Computed values

Q: What does DFT-r2SCAN give for YGa₄ (Imma, #74)?
A: The density is 6.54 g/cm³, the energy above competing phases is 41 meV/atom, the cohesive energy is 3.53 eV/atom and the states at Fermi level is 0.34 per eV per atom.

Q: What does Boltzmann equation in PET-MAD, on a structure that the potential relaxed and DFT didn't give for Sr₇Pb₃N₂ (Cmmm, #65) (temperature: 300) (remark: without scattering by electrons; metallic, and in good metals electrons carry most of the heat; the lattice part leaves out scattering by electrons, so may be too high)?
A: The lattice thermal conductivity along b at 300 K by the Boltzmann equation in a learned potential is 0.84 W/(m K) and the lattice thermal conductivity along c at 300 K by the Boltzmann equation in a learned potential is 1.73 W/(m K).

Q: What does DFT-r2SCAN give for the Sr₂Ru₃O₁₀(100) surface (C2, #5)?
A: The ionization energy is 4.24 eV.

Q: What does DFT-r2SCAN give for Ruddlesden-Popper Sr₃Mo₂O₇ (I4/mmm, #139)?
A: The density is 5.79 g/cm³, the energy above competing phases is 1 meV/atom, the cohesive energy is 5.75 eV/atom and the states at Fermi level is 0.38 per eV per atom.

Q: What does r²SCAN+rVV10 give for Al₂BiAs (I-42d, #122)?
A: The lattice thermal conductivity in its best direction at 300 K by the Boltzmann equation in r2SCAN is 20.34 W/(m K).

Q: What does DD-RSH-CAM with spin-orbit coupling give for PbCu2O2 (C2/c)?
A: The theoretical excess of the least direct gap over the band gap by DD-RSH-CAM is 0.16 eV.

Q: What does r²SCAN+U give for Rb2NaMnF6 (I4/mmm) (remark: without LO-TO splitting)?
A: The top optical phonon is 554 cm-1.

Task: estimate the DFT-r2SCAN result for PrGaTe₂ (P2₁/m, #11).
Answer: bulk modulus 49 GPa

Q: What does r²SCAN+rVV10 give for NaLiSe (Pnma, #62)?
A: The net moment is 0.00 μB/atom.

Q: What does DFT-PBEsol give for Ti₅Nb₃ (P4/mmm, #123)?
A: The shear modulus is 24 GPa and the Young's modulus is 67 GPa.

Q: What does r²SCAN+rVV10 give for the In₂Ga(112) surface (I4/mcm, #140)?
A: The surface energy is 0.57 J/m2.

Q: What does DFT-r2SCAN give for the L21 Pd₂MnAl(221) surface?
A: The surface energy is 1.60 J/m2.

Task: estimate the DFT-r2SCAN result for HfSiAs (P4/nmm, #129).
Answer: density 8.82 g/cm³, energy above competing phases 21 meV/atom, cohesive energy 5.38 eV/atom and states at Fermi level 0.30 per eV per atom

Task: estimate the r²SCAN+rVV10 result for the Hf₃SiO₈(001) surface (I-42m, #121).
Answer: surface energy 1.68 J/m2

Q: What does DFT-r2SCAN give for BaGaGe (P6₃/mmc, #194)?
A: The volume is 27.9 Å³/atom.

Q: What does DD-r²SCANH with spin-orbit coupling give for Ga₄GeO₇ (Pmn2₁, #31)?
A: The excess of the least direct gap over the band gap by DD-r2SCANH is 0.24 eV.

Q: What does DFT-r2SCAN give for the (10-11) surface of beta-USi2 (P6/mmm)?
A: The surface energy is 1.07 J/m2.

Task: estimate the DFT-r2SCAN result for Co₇Ge (Cmmm, #65).
Answer: volume 11.2 Å³/atom

Task: estimate the r²SCAN+rVV10 result for the Cs₂HgAlBr₆(111) surface (Fm-3m, #225) (remark: perhaps lowered by a distortion).
Answer: surface energy 0.17 J/m2

Q: What does r²SCAN+rVV10 give for Er₃Au₃Sb₄ (I-43d, #220)?
A: The density is 11.20 g/cm³ and the energy above competing phases is -53 meV/atom.

Q: What does DFT-r2SCAN give for Cd₂Mn₃O₈ (C2/m, #12)?
A: The energy of formation is -1.85 eV/atom.

Task: estimate the anisotropic Eliashberg theory in r²SCAN result for ScTi₂N₂ (Immm, #71).
Answer: superconducting temperature by anisotropic Eliashberg theory in r2SCAN 5.1 K

Q: What does DFT-r2SCAN give for the TmNiSi₂(131) surface (Cmcm, #63) (without spin polarization)?
A: The surface energy is 1.47 J/m2.

In experiments on SnO (P4/nmm), the band gap is 0.7 eV (indirect, optical absorption).
Q: What does HSE06 with spin-orbit coupling give for tin(II) oxide (Cmcm, #63)?
A: The theoretical band gap is 1.75 eV.

When NaNbO2 (P63/mmc) is measured, the volume is 11.01 Å³/atom (diffraction).
Q: What does DFT-r2SCAN give for NaNbO₂ (P6₃/mmc, #194)?
A: The volume is 10.9 Å³/atom.

Task: estimate the DFT-PBEsol result for BaOsSi (P4/nmm, #129).
Answer: shear modulus 19 GPa and Young's modulus 43 GPa

Q: What does DFT-r2SCAN give for Cu₈Ge (I4/mmm, #139)?
A: The ratio of the second-greatest to the greatest of the three principal plasma energies is 0.91, the share of sunlight that a flat surface absorbs is 21 %, the transmittance of daylight through a film 200 nm thick is 0.00 %, the plasmonic quality −ε1/ε2 at 555 nm is 1.08, the reflectance at 555 nm is 67 % and the contrast of the reflectance between polarisations at 555 nm is 5 points.

Task: estimate the r²SCAN+rVV10 result for the Rh₃Te₂(130) surface (Cmcm, #63).
Answer: surface energy 0.94 J/m2

Task: estimate the DFT-r2SCAN result for the Sr₃TiNb₄O₁₅(001) surface (Pc, #7).
Answer: surface energy 1.11 J/m2

Q: What does AMSET without the carriers' screening of phonons (r²SCAN's bands fitted to HSE06's, with spin-orbit coupling) give for ordered Ga₀.₇₅Al₀.₂₅Se (P6₃mc, #186)?
A: The share of polar phonons in the pure crystal's scattering of holes at 600 K is 81 %, the ratio of the best axis's peak power factor with holes at 600 K by AMSET to the worst axis's at that doping is 3.8, the peak power factor with holes at 600 K by AMSET along the best axis is 14.3 μW/(cm K²), the conductivity with 10¹⁹ holes per cm³ at 600 K by AMSET is 34 S/cm and the mobility with 10¹⁹ holes per cm³ at 600 K by AMSET is 21 cm²/(V s).

Q: What does DD-r²SCANH give for Al₃BN₄ (Cm, #8)?
A: The theoretical band gap is 6.16 eV.

Q: What does rev-vdW-DF2 give for chalcopyrite ZnSnAs2 (I-42d)?
A: The net moment is 0.00 μB/atom.